Simulation summary

B20 RhGe (space group P213) by PBE (remark: doubtful: it includes the strain energy of another functional's geometry) → formation energy -0.49 eV per atom; vs experimental value: RhGe (Pnma): formation enthalpy = -113.8 kJ/mol (direct synthesis calorimetry)
Zr2Ag (space group I4/mmm), (001) surface, 6.0 Å film by PBEsol → work function 3.85 eV